Simulation summary

BaFeO₃ [Pm-3m, no. 221] by WC -> net magnetization 0.70 μ_B/atom [expt.: saturation moment per atom 0.7 μB (cubic perovskite, powder, in a saturating field, magnetisation)]
MnFe₂PtB₂ [Cmm2, no. 35] by DFT-r2SCAN -> net magnetization 1.34 μ_B/atom
Co₉Cu₅ [P3m1, no. 156] by DFT-PBEsol -> net magnetization 0.98 μ_B/atom
NbMnPb₂Si₂ [C2/m, no. 12] by revPBE -> net magnetization 0.55 μ_B/atom
WCr3O8 [Cmmm], +1.6% biaxial strain in the (001) plane, other dimensions held by DFT-PBEsol -> net magnetization 0.66 μ_B/atom
SrLaNiO₄ [Cmcm, no. 63] by PBE+U -> net magnetization 0.14 μ_B/atom
Bi₂RuAlO₆ [P4/mmm, no. 123] by DFT-PBEsol -> net magnetization 0.08 μ_B/atom
Fe2CuNi5 [Pmmm], +1% biaxial strain in the (001) plane, other dimensions held by DFT-PBE -> net magnetization 1.12 μ_B/atom
Ca4FeVO8 [Cmmm] by DFT-r2SCAN -> net magnetization 0.00 μ_B/atom
V₃Cu₃O₈ [R-3m, no. 166] by PBE+U -> net magnetization 0.14 μ_B/atom
FePdNi2 [R3m], -1% uniaxial strain along [0001] by DFT-r2SCAN -> net magnetization 1.20 μ_B/atom
Fe₂Co₃Ni₃ [P-4m2, no. 115] by PW91 -> net magnetization 1.53 μ_B/atom
Ca2FeTaO6 [P4/mmm] by DFT-PBEsol -> net magnetization 0.37 μ_B/atom
PrBiTe2Cl2 [P4mm], +1% uniaxial strain along [110] by PBE+D3 -> net magnetization 0.33 μ_B/atom
K₂RuCl₃Br₃ [R3m, no. 160], +1% biaxial strain in the (0001) plane by DFT-PBE -> net magnetization 0.22 μ_B/atom
bcc iron by DFT-PBEsol -> net magnetization 2.19 μ_B/atom [expt.: saturation moment per atom 2.216 μB (near 0 K)]
VCr₇Co₄As₁₂ [Pm, no. 6] by DFT-PBE -> net magnetization 0.14 μ_B/atom
Fe2CoNi [Pmmm], +1% uniaxial strain along [010], other dimensions held by DFT-PBEsol -> net magnetization 1.79 μ_B/atom
ferric borate [R-3c, no. 167], on the lattice of ScBO3 by HSEsol -> net magnetization 1.00 μ_B/atom
LiMnSeTe [Cm], -3% uniaxial strain along [100] by DFT-PBE -> net magnetization 0.00 μ_B/atom
Sr₄V₃RuO₁₂ [Im-3m, no. 229] by PBE+U -> net magnetization 0.05 μ_B/atom
Fe₃CoMnNi [P4mm, no. 99], +3.6% shear strain between [001] and [110] by optB88-vdW (remark: doubtful) -> net magnetization 0.86 μ_B/atom
L12 MnPt₃ [Pm-3m, no. 221] by DFT-PBE -> net magnetization 1.05 μ_B/atom [expt.: net moment 1.01 μB/atom (give or take 0.08, on a bulk sample)]
InCoAu₂Sn₂ [Immm, no. 71] by DFT-PBE -> net magnetization 0.20 μ_B/atom